Computed values

Calculations on V3CuN (Pm-3m) with DFT-PBEsol yield a Voigt-Reuss-Hill Poisson ratio ν_VRH of 0.323, a vL (polycrystal) of 7.354 km s⁻¹, a S-wave velocity of the polycrystalline material of 3.759 km s⁻¹ and a Debye temperature derived from elastic moduli of 555.9 K.
Calculations on FeCoPt5 (R3m) (+0.5% uniaxial strain parallel to [0001]) with EAM (force field) yield a ΔE vs. the undeformed cell of 0.245 meV per atom and a σ_uniaxial (tensile > 0) of 1.123 GPa.
Calculations on WTiCSi (R3m) with PET-MAD-S 1.6 (machine-learned potential) yield a single-crystal elastic constant C44 of 109.6 GPa, a Voigt-Reuss-Hill Poisson ratio ν_VRH of 0.292, a vL (polycrystal) of 6.112 km s⁻¹, a S-wave velocity of the polycrystalline material of 3.312 km s⁻¹ and a Debye temperature derived from elastic moduli of 469.5 K.
With MS-PBEl, we obtain for HgAl2O4 (P-42m) an average volume per atom of 13.9 Å^3/atom.
Calculations on Ca2RuCoSn4 (Amm2) ((001) in-plane biaxial strain of +0.5%) with HISS+SOC yield a theoretical band gap of 0.00 eV.
Calculations on Nb3Au2 (I4/mmm) ((001) in-plane biaxial strain of +1%) with DFT-PBEsol yield an average volume per atom of 17.4 Å^3/atom. As measured, unstrained Nb3Au2 (I4/mmm) has a volume of 17.34 Å³/atom (diffraction).
With DFT-r2SCAN, we obtain for WTe3 (Cmcm) (on the lattice of NbTe3) a D(E) averaged from about 0.2 eV below to about 0.2 eV above EF of 0.472 states/eV per atom.
With DFT (LDA), we obtain for NiCu6Zn (P4/mmm) (remark: doubtful: it includes the strain energy of another functional's geometry) an enthalpy of formation of -0.03 eV atom⁻¹.
With vdW-DF-C09, we obtain for As2SSe2 (R-3m) (+2.4% uniaxial strain along [11-20]) a theoretical minimum vertical band gap of 0.408 eV.
With DFT-PBEsol, we obtain for Mn2W7 (P-3m1) an average volume per atom of 14.7 Å^3/atom.
Calculations on Cs2PbHgCl6 (Fm-3m) (-1.2% uniaxial strain along [111]) with TASK (remark: doubtful) yield an electron effective mass m* of 0.31 m_0.
With DFT-HSE06, we obtain for ordered In0.5Sc0.5N (P-3m1) (ordered, space group P-3m1, 25% unlike pairs) an energy difference ΔE with respect to the P-3m1 arrangement having 50% dissimilar-atom pairs of -7.328 meV per atom.
With PET-OMat-S (machine-learned potential), we obtain for GdFeO3-type SRO (strained +0.75% in shear between [100] and [010]) a ΔE vs. the undeformed cell of 0.139 meV per atom and a τ_shear of 0.493 GPa.
Calculations on Zn4SbP3I4 (Cm) with r2SCAN+D3(BJ) yield a unit-cell edge length a of 8.438 Å, a lattice parameter b of 7.715 Å, a lattice parameter c of 10.68 Å, a crystallographic density Dx of 4.794 g/cm3, a mean nearest-neighbour (NN) spacing of 2.440 Å and a lattice angle β of the conventional cell of 101.4 deg.
Calculations on Ag2ZnSnSTe3 (Cm) ((001) in-plane biaxial strain of -2%) with DFT-r2SCAN (remark: doubtful: so small a gap may close between the k-points) yield an absorption edge at α = 10 μm⁻¹ of 1.766 eV, a reflectance R at λ = 589 nm of 28.71 %, a n(589 nm) of 3.119, an Im(ñ) at 589 nm of 0.731, a n(193 nm) of 1.701 and an Im(ñ) at 193 nm of 2.119.
With PET-OMat-S (machine-learned potential), we obtain for CuNi3Sn3 (Cm) a shear modulus (VRH average) of 33.09 GPa, a VRH Young's modulus of 89.53 GPa, a Voigt-Reuss-Hill Poisson ratio ν_VRH of 0.353, a vL (polycrystal) of 4.190 km s⁻¹, a S-wave velocity of the polycrystalline material of 1.998 km s⁻¹ and a Debye temperature derived from elastic moduli of 259.9 K.